Calculated properties

Compound & Symmetry & System & measured & Theory & Remark & Result \\
\hline
YVSe4 & P-6m2 & - & - & optB88-vdW & - & spin polarisation near the Fermi level 5.29 %; largest spin moment on one atom 1.174 μB \\
WTiC & P3m1 & - & - & RPBE & - & lowest optical phonon at the zone centre (negative if imaginary) 175.7 cm⁻¹ \\
zinc-blende ZnS & - & +2.4% biaxial strain in the (001) plane & unstrained ZnS (zincblende, F-43m): hole mass 0.59 m_e (300 K) & DFT (PBE) & - & hole mass (harmonic mean over directions) 0.367 m_e; energy relative to the unstrained cell 6.110 meV/atom; mean in-plane stress, positive in tension 1.967 GPa \\
AlInO3 & R32 & - & - & DFT (r2SCAN) & without LO-TO splitting & highest zone-center phonon 693 cm-1 \\
WTaS2Se2 & P-6m2 & - & - & PBE+D3(BJ) & - & density of states within about 0.2 eV of the Fermi level 0.439 states/eV per atom \\
cubic strontium titanate & - & +2.4% uniaxial strain along [110] & unstrained SrTiO3 (Pm-3m): volume 11.91 Å³/atom (diffraction) & MACE-MPA-0 (machine-learned potential) & - & volume 12.4 Å³/atom \\
SnGa8GeO16 & P-1 & -3% biaxial strain in the (010) plane, other dimensions held & - & DFT (r2SCAN) & - & mean in-plane stress, positive in tension -15.32 GPa \\
2H-gallium phosphide & - & +0.75% biaxial strain in the (0001) plane & - & DFT (PBEsol) & - & lowest optical phonon at the zone centre (negative if imaginary) 74.72 cm⁻¹ \\
α-cristobalite GeO2 & P41212 & +1.2% biaxial strain in the (001) plane & - & PET-OMat-S (machine-learned potential) & - & energy relative to the unstrained cell 0.703 meV/atom; mean in-plane stress, positive in tension 0.559 GPa \\
ReO3-type tungsten trioxide & - & +1.2% uniaxial strain along [111] & unstrained WO3 (P21/c): volume 13.24 Å³/atom (diffraction) & DFT (PBEsol) & - & volume 13.8 Å³/atom \\
TlCl & Cmcm & - & TlCl (CsCl structure, Pm-3m): smallest direct gap 3.41 eV (4.2 K, X6+ to X6-) & DFT (PBE) & - & computed smallest direct gap 2.228 eV \\
FePd (iron palladium) & Pm-3m & - & FePd (CuAuI type, P4/mmm): ordered moment 2.85 μB (for Fe) & DFT (PBEsol) & not the ground state & largest spin moment on one atom 3.039 μB \\